crystal	space group	system	functional	remark	result	expt.
BiSb3STe5	Pm	+1.2% uniaxial strain along [001]	HISS+SOC	doubtful: the gap is so narrow that the bands may be crossed or inverted	calculated smallest direct gap 0.138 eV	-
Ca2SnF8	C2/m	+2.25% shear strain between [010] and [001]	r2SCAN+D3(BJ)	-	calculated smallest direct gap 5.710 eV	-
monoclinic In2SbGaAlAs5	Cm	under uniaxial strain of +4.5% in the [001] direction	HSE06	-	calculated smallest direct gap 1.134 eV	-
cubic VIrPb	F-43m	-	LDA	-	calculated smallest direct gap 0.953 eV	-
Ga2SeS	P3m1	+1% uniaxial strain along [1-100]	HSE06+D3(BJ)	-	calculated smallest direct gap 2.103 eV; energy relative to the unstrained cell 0.725 meV/atom; uniaxial stress, positive in tension 1.046 GPa	-
triclinic ScSbS2	P1	-	HSE06	-	calculated smallest direct gap 1.896 eV; hole mass (harmonic mean over directions) 0.433 m_e	-
scheelite-type LuVO4	-	under +1.5% shear between [100] and [001]	DD-RSH-CAM+SOC	-	calculated smallest direct gap 5.533 eV	unstrained LuVO4 (I41/amd): band gap 3.79 eV (normal-incidence reflectance maximum)
tetragonal Mg5S2Te3	I-4m2	under +1.8% shear between [110] and [001]	HSE06	-	calculated smallest direct gap 3.112 eV	-
tetragonal Ga2PBi	I-42d	-	HSEsol	-	calculated smallest direct gap 0.595 eV	-
rhombohedral FrBe2BO3F2	R32	-	M06-SX	-	calculated smallest direct gap 7.526 eV	-
BaInBi	P3m1	-	AK13	-	calculated smallest direct gap 0.782 eV	-
MgGeN2	P3m1	-1% uniaxial strain along [0001]	PBE0	-	calculated smallest direct gap 2.185 eV	MgGeN2 (Pna21): band gap 4.28 eV (film, optical transmittance)
cubic NaYOsH6	F-43m	-	HSE06	-	calculated smallest direct gap 4.130 eV; shear modulus (Hill average) 49.13 GPa; Young's modulus (Hill average) 120.6 GPa; elastic constant C11 141.1 GPa; elastic constant C12 39.87 GPa; elastic constant C44 48.16 GPa	-
rhombohedral CsClF6	R-3	+1.6% biaxial strain in (0001), no Poisson relaxation	HSE06	-	calculated smallest direct gap 4.600 eV	-
monoclinic AgPbBr3	Pm	-	sX-LDA	-	calculated smallest direct gap 3.388 eV	-
trigonal Cd3Zn3SeTe5	P3m1	under 2 GPa pressure	HSE06	-	calculated smallest direct gap 1.201 eV	-
rhombohedral Al4TeSeS2	R3m	under 2 GPa pressure	GW (G₀W₀@r2SCAN)	-	calculated smallest direct gap 2.538 eV	-
CsRbCd2P2	P4mm	-	GW (G₀W₀@PBEsol)	-	calculated smallest direct gap 1.097 eV	-
orthorhombic SbPO4	Cmcm	-	QSGW	-	calculated smallest direct gap 6.768 eV	-
Ti4Pt4Ge3Si	Amm2	-	DD-RSH-CAM	-	calculated smallest direct gap 1.428 eV	-
wurtzite ZnTe	P6_3mc	-1.2% (0001) biaxial strain	r2SCAN0	-	calculated smallest direct gap 3.285 eV	ZnTe (P63mc): band gap 2.3 eV (nanostructure, micro-photoluminescence of single nanowires at room temperature)
rhombohedral BeBiO3	R3	-	DD-r2SCANH	-	calculated smallest direct gap 2.726 eV	-
trigonal MgZn2N2	P-3m1	+2% biaxial strain in (0001), no Poisson relaxation	LAK	-	calculated smallest direct gap 0.844 eV	-
CsMgBeBr5	P1	on the lattice of CsMgBeCl5	HSE06	-	calculated smallest direct gap 5.660 eV	-
orthorhombic MgZn5Te6	Pmm2	-	RS-DDH	-	calculated smallest direct gap 2.289 eV	-
monoclinic Rb2CaThO4	P2/m	-	HISS	-	calculated smallest direct gap 5.359 eV	-
orthorhombic SnPb2SiO8	Immm	-	DSH	-	calculated smallest direct gap 2.480 eV	-
dreyerite (BiVO4)	-	-	LDA+U	-	calculated smallest direct gap 2.807 eV	-
trigonal Si5Ge	P3m1	-	HSE06	-	calculated smallest direct gap 2.108 eV	-
tetragonal Mg2AgGaTe4	I-42m	uniaxial [001] strain of +4.5%, laterally clamped	LDA	-	calculated smallest direct gap 1.044 eV	-
orthorhombic Sn3Ge2Si	Imm2	-	HSE06	-	calculated smallest direct gap 0.352 eV; hole mass (harmonic mean over directions) 0.045 m_e	-
M'-LuTaO4	-	-1.2% (100) biaxial strain	r2SCAN+SOC	-	calculated smallest direct gap 4.802 eV	-